Calculated properties

We ran MACE-MPA-0+D3(BJ) (machine-learned potential) on InLiSi2O6 (C222, no. 21) and found that its V/N is 14.5 Å³ per atom. When InLiSi2O6 (C2/c) is measured, the volume is 11.19 Å³/atom (diffraction).

We ran HSE06 hybrid DFT on Ta2PtGa3 (R-3m) (on the lattice of Ta2PtCu3) and found that its softest optical mode frequency at q = 0 (negative if unstable) is 56.37 cm^-1.

We ran vdW-DF3-opt2 on L12 Rh3V and found that its V/N is 13.5 Å³ per atom. Measurements on it find a volume of 13.55 Å³/atom (diffraction).

When Hg2Ge2P3Sb (C2, no. 5) (using the Hg2Ge2P3As cell parameters) is calculated with PET-MAD-S 1.6 (machine-learned potential), the softest optical mode frequency at q = 0 (negative if unstable) is 32.55 cm^-1.

When TaKO3 (Amm2, no. 38) is calculated with r2SCAN meta-GGA, the a is 3.990 Å, the b lattice parameter is 5.643 Å, the c is 5.643 Å, the theoretical density is 7.006 g cm⁻³, the mean nearest-neighbour (NN) spacing is 2.157 Å and the average distance d_avg from Ta to the 6 nearest atoms is 1.995 Å. When TaKO3 (cubic, Pm-3m) is measured, the density is 7.015 g/cm³ (single crystal).

We ran LDA (VWN) on PtMo (P4/mmm, no. 123) and found that its density of states within about 0.2 eV of the Fermi energy is 0.898 states/eV per atom and its average band velocity magnitude at EF is 4.516 10⁵ m/s.

When zincblende AlN is calculated with HSE06 hybrid DFT, the a is 4.365 Å, the theoretical density is 3.273 g cm⁻³, the mean nearest-neighbour (NN) spacing is 1.890 Å, the shortest N–neighbor distance in the first coordination shell is 1.890 Å and the maximum first-shell N–neighbour separation r_max is 1.890 Å. In the lab, it shows a = 4.38 Å (zincblende, 298 K). In the lab, AlN (phase not stated) shows a density of 3.26 g/cm³ (298 K, hexagonal).

When Ga4NP2Bi (R3m, no. 160) is calculated with DFT-LDA, the density of states within about 0.2 eV of the Fermi energy is 0.196 states/eV per atom.

We ran BLYP+U on Be3HgS3Se (P3m1) and found that its theoretical band gap is 0.96 eV.

We ran r2SCAN-L on Ti3VC4 (Pm-3m) and found that its density of states within about 0.4 eV of the Fermi energy is 0.309 states/eV per atom.

We ran HSE06 hybrid DFT on Mn2LaSi2 (I4/mmm, no. 139) (remark: doubtful) and found that its V/N is 19.6 Å³ per atom. When Mn2LaSi2 (I4/mmm) is measured, the volume is 17.96 Å³/atom (diffraction).

When ZnAu3Ag2 (P4/mmm, no. 123) is calculated with MS-B86bl, the ΔHf is -0.13 eV atom⁻¹.

We ran PET-OMat-S (machine-learned potential) on La4GePTe2 (P2/m, no. 10) and found that its ΔHf is -1.49 eV atom⁻¹.

When BGa2As2Sb (P3m1, no. 156) is calculated with DFT (PBEsol), the bulk elastic modulus is 78 GPa.

When IrPTe (P213, no. 198) is calculated with PET-MAD-S 1.6 (machine-learned potential) (remark: without LO-TO splitting), the ω_max(Γ) is 364 cm^-1.

When AgTiHf2 (P4/mmm, no. 123) is calculated with HSE06 hybrid DFT, the ΔHf is -0.01 eV atom⁻¹.

We ran GFN1-xTB (tight binding) on Al5NP4 (I-4) and found that its Voigt–Reuss–Hill shear modulus is 37.65 GPa, its Young's modulus (Voigt–Reuss–Hill average) is 96.36 GPa, its second-order elastic constant C11 is 115.8 GPa, its second-order elastic constant C12 is 47.16 GPa, its second-order elastic constant C13 is 56.27 GPa and its second-order elastic constant C33 is 105.3 GPa.

We ran r2SCAN meta-GGA on ZnHgCdTe3 (Cm, no. 8) and found that its a is 15.03 Å, its b lattice parameter is 4.522 Å, its c is 6.432 Å, its theoretical density is 6.398 g cm⁻³, its mean nearest-neighbour (NN) spacing is 2.713 Å and its lattice parameter β (conventional cell) is 115.3 °.

When AlGaSrSe4 (P4/nbm, no. 125) is calculated with DFT (PBEsol), the directional harmonic mean hole mass ⟨1/mh*⟩⁻¹ is 0.690 mₑ, the Voigt–Reuss–Hill shear modulus is 20.66 GPa, the Young's modulus (Voigt–Reuss–Hill average) is 51.44 GPa, the second-order elastic constant C11 is 53.26 GPa and the second-order elastic constant C12 is 20.38 GPa.

When Co2KP2 (I4/mmm, no. 139) is calculated with vdW-DF3-opt2, the density of states within about 0.2 eV of the Fermi energy is 0.476 states/eV per atom.

We ran DFT (PBEsol) on Ga5InP6 (P3m1, no. 156) and found that its second-order elastic constant C13 is 36.54 GPa, its second-order elastic constant C33 is 179.5 GPa, its second-order elastic constant C44 is 38.19 GPa, its Poisson's ratio (Hill) is 0.254, its HV (empirical estimate) is 7.128 GPa and its polycrystalline longitudinal elastic wave velocity vl is 5.779 km s⁻¹.

We ran MS-B86bl on NbAs (I41md, no. 109) and found that its theoretical band gap is 0.00 eV. As measured, it has a band gap of 0 eV (metallic, no gap).

When Cs2Rb4OTe2 (C2/m) is calculated with DFT (PBEsol), the ΔHf is -1.03 eV atom⁻¹.

When Ca2La4CoNi3 (Cm) (-1% biaxial strain in the (001) plane) is calculated with DFT (PBEsol), the density of states within about 0.2 eV of the Fermi energy is 0.834 states/eV per atom, the strain energy per atom is 1.328 meV/atom and the mean in-plane normal stress in the tension-positive convention is -0.862 GPa.